Calculated properties

With GW (G₀W₀@r2SCAN), we obtain for Se substituting for Ge in tetragonal germanium(IV) oxide (25% Se substitution) a calculated largest spacing between adjacent energy levels near the Fermi level of 2.777 eV and a calculated HOMO-LUMO gap of 2.777 eV. As measured, undoped GeO2 (rutile, P42/mnm) has a band gap of 4.68 eV (10 K, optical absorption).
Calculations on the (001) surface of Ba3Ag4Sn2 in C2/m (9.3 Å film) with MS-PBEl yield a DOS within ~0.2 eV of E<sub>F</sub> of 0.745 states/eV per atom.
With MACE-MPA-0 (machine-learned potential), we obtain for a neutral Pt vacancy (site 3 of 4) in MnPt<sub>9</sub>Zr<sub>2</sub> in P4/mmm (24-atom host supercell, chemical potentials taken from the elemental phases) a formation enthalpy of 2.17 eV.
With r2SCAN, we obtain for Sn substituting for Bi (site 1 of 2) in Bi<sub>4</sub>SiTe<sub>7</sub> in P-3m1 (1 in every 16 substituted) (remark: doubtful: it includes the strain energy of another functional's geometry) a substitution energy of 0.21 eV.
Calculations on BaILaO<sub>2</sub> in I4mm with PBEsol yield an elastic tensor component C<sub>44</sub> of 9.56 GPa, a Poisson's ratio (Voigt–Reuss–Hill average) of 0.286, a polycrystalline longitudinal elastic wave velocity v<sub>l</sub> of 3.315 km/s, a S-wave velocity of the polycrystalline material of 1.816 km/s and a θ<sub>D</sub> from the mean sound velocity of 206.4 K.
Calculations on a (100) slab of actinium oxybromide (AcOBr) in P4/nmm (film thickness 4.3 Å) with r2SCAN yield a calculated E<sub>g</sub> of 4.64 eV.
Calculations on the (001) surface of NaRuPb2O6 in P21/c (16.1 Å film) with HSE06 yield a calculated E<sub>g</sub> of 0.00 eV.
With LDA, we obtain for a neutral Mg interstitial in Mg<sub>6</sub>NiO<sub>8</sub> in Fm-3m (30-atom host supercell, chemical potentials taken from the elemental phases) (remark: doubtful: it includes the strain energy of another functional's geometry) a formation enthalpy of -3.51 eV.